crystal; symmetry; case; lab value; theory; remark; result
BiPbAsO5; #2; -; -; HISS; -; electron effective mass m* 0.70 m0
alpha-PbO2-type tin dioxide; #60; -2.4% uniaxial strain along [001]; SnO2 (Pbcn): band gap = 3.74 eV (film, optical transmission); hybrid DFT (HSE06); -; "calculated lowest direct band-gap energy E_dir 3.285 eV; median of the optical transition energies 11.29 eV; total energy per atom referenced to zero strain 5.423 meV per atom; axial stress under uniaxial loading (tensile positive) -5.913 GPa"
nitrogen (N); #194; +2% biaxial strain in the (0001) plane, other dimensions held; -; HSE06+D3; doubtful; reciprocal of the direction-averaged inverse hole effective mass 3.384 m0
SiAs2O7; #176; -; -; DD-r2SCANH; -; calculated lowest direct band-gap energy E_dir 7.377 eV